First-principles data

Within G0W0 from r²SCAN (with r²SCAN's spin-orbit coupling added), CdMgSi2As4 (I-4, no. 82) is found to have a calculated minimum direct band gap (G0W0+SOC) of 2.05 eV and a calculated G0W0+SOC direct–fundamental gap difference of 0.00 eV.
Within r²SCAN+rVV10, a (0001)-oriented surface of Y3CsTe4 (R-3m, no. 166) is found to have a work function of 1.8 eV.
SnGa2BeAs4 (Pmn2_1, no. 31) was studied in r2SCAN meta-GGA, where its density equals 5.24 g/cm^3, its energy relative to the most stable decomposition products equals 11 meV atom⁻¹ and its E_coh equals 3.37 eV atom⁻¹.
BaCN2 (C2/m, no. 12) was studied in r²SCAN+rVV10, where its magnetic moment per atom equals 0.0 μB per atom.
VAl2CuN4 (I-4, no. 82) was studied in r2SCAN meta-GGA, where its magnetic moment per atom equals 0.0 μB per atom.
Within r2SCAN meta-GGA, a (11-20)-oriented surface of GaZn3Co (R-3m, no. 166) (NM calculation) is found to have a specific surface energy of 1.4 J/m^2.
Within r²SCAN+rVV10, GaV8C4 (C2/m, no. 12) is found to have a formation energy per atom of -0.6 eV atom⁻¹.
WLa2O6 (P-62c, no. 190) was studied in r²SCAN+U, where its formation energy per atom equals -3.3 eV atom⁻¹. In experiments on WLa2O6 (phase not stated), the formation enthalpy is -2807 kJ/mol.
Tb3SbSe3 (I4_132, no. 214) was studied in HSE06 hybrid DFT (remark: 4f levels left out), where its calculated energy gap equals 0.8 eV.
Within HSE06 hybrid DFT, Nb2Be3N4 (P6_3/mmc, no. 194) is found to have a calculated smallest direct band-gap energy Eg,dir of 1.98 eV and a calculated band gap including spin-orbit coupling of 1.58 eV.
V3InMg4P16O48 (P-1, no. 2) was studied in r²SCAN+U (remark: the magnetic order is undecided), where its magnetic moment per atom equals 0.1 μB per atom.
antiferroelectric orthorhombic NbNaO3 (Pbcm, no. 57) was studied in HSE06+D3, where its magnetic moment per atom equals 0.0 μB per atom.
Ca2SrGeI2 (C2, no. 5) was studied in r²SCAN+rVV10, where its density equals 3.98 g/cm^3, its energy relative to the most stable decomposition products equals 27 meV atom⁻¹ and its E_coh equals 3.53 eV atom⁻¹.
Zr2TiPb2C2 (R-3m) was studied in r2SCAN meta-GGA, where its formation energy per atom equals -0.6 eV atom⁻¹.
Th2CsI5 (Pbcm, no. 57) was studied in r²SCAN+rVV10, where its V/N equals 40 Å^3/atom.
Within r2SCAN meta-GGA, Ru7Ta (P-6m2, no. 187) is found to have a V/N of 14 Å^3/atom.
TiV2O4(OH)2 (Pnma) was studied in r²SCAN+U, where its bulk modulus B0 equals 112 GPa.
AlGaS3 (P3c1, no. 158) was studied in r²SCAN+rVV10, where its magnetic moment per atom equals 0.0 μB per atom.
Within r2SCAN meta-GGA, a (001)-oriented surface of AlCoBeO4 (P4_122, no. 91) (NM calculation) is found to have a specific surface energy of 1.8 J/m^2.
Within r²SCAN+rVV10, Ag3AlSb2S6 (R-3) is found to have a density of 4.57 g/cm^3, an energy relative to the most stable decomposition products of 78 meV atom⁻¹ and an E_coh of 3.50 eV atom⁻¹.
Within HSE06 hybrid DFT, NbBiKRbO6 (Pc, no. 7) is found to have a calculated smallest direct band-gap energy Eg,dir of 0.64 eV and a calculated band gap including spin-orbit coupling of 0.68 eV.
Within r²SCAN+rVV10, Al2YbSe4 (Cccm, no. 66) (remark: no self-trapped carrier was found) is found to have an EST (hole) of 0.00 eV.
Within r²SCAN+U, NiO (I4/m, no. 87) is found to have a shear modulus of 22 GPa and a Young's modulus of elasticity of 60 GPa. As measured, NiO (Fm-3m) has a shear modulus of 90.8 GPa (at 298 K, from the elastic constants) and a Young's modulus of 220 GPa (298 K, fully dense).
Ga2Ru4KAs2 (I4/mmm, no. 139) was studied in r²SCAN+rVV10, where its formation energy per atom equals -0.3 eV atom⁻¹.